Computed values

compound & symmetry & case & lab value & theory & result \\
\hline
Sr$_2$O(CN$_2$) & Pnma, no. 62 & (100) face & - & DFT-r2SCAN & E$_{surf}$ 0.55 J m⁻² \\
CuAl2-type iron digermanide & - & (101) face & - & DFT-r2SCAN & E$_{surf}$ 1.04 J m⁻² \\
CaGa$_2$ & P6$_3$/mmc, no. 194 & no spin & CaGa2 (P63/mmc): formation enthalpy = -116 kJ/mol (give or take 0.05, at 298 K, by liquid-gallium solution calorimetry) & DFT-r2SCAN & formation energy from the elements -0.60 eV per atom \\
yttrium iodide (YI$_3$) & R$\bar{3}$, no. 148 & (10$\bar{1}$7) face & - & r²SCAN+rVV10 & E$_{surf}$ 0.20 J m⁻² \\
La$_3$Si$_5$ & P$\bar{6}$2c, no. 190 & - & - & DFT-r2SCAN & ρ$_{calc}$ 4.91 g/cm^3; signed distance to the hull of all other phases (positive above) -4 meV per atom; atomization energy per atom 5.15 eV per atom; N(E$_F$) 0.35 per eV per atom \\
barium pernitride (BaN$_2$) & C2/c, no. 15 & (20$\bar{3}$) face & - & DFT-r2SCAN & E$_{surf}$ 0.59 J m⁻² \\
antifluorite lithium telluride & - & - & - & DFT-HSE06 & theoretical direct band gap 3.99 eV \\
NdRhIn$_2$ & Cmcm, no. 63 & - & - & DFT-r2SCAN & formation energy from the elements -0.73 eV per atom \\
ordered Ba$_{0.875}$Sr$_{0.125}$TiO$_3$ & I4mm, no. 107 & (100) face & - & r²SCAN+U & E$_{surf}$ 1.23 J m⁻² \\
HfNb$_2$Mo & Immm, no. 71 & (010) face & - & DFT-r2SCAN & E$_{surf}$ 2.27 J m⁻² \\
BaGaSi$_5$O$_2$N$_7$ & P1, no. 1 & - & - & DFT-r2SCAN & shear modulus 88 GPa; Young's modulus 222 GPa \\
aluminum nitride (AlN) & - & - & - & DD-r²SCANH & smallest vertical gap relative to the band gap E$_g$, both from DD-r2SCANH 0.00 eV \\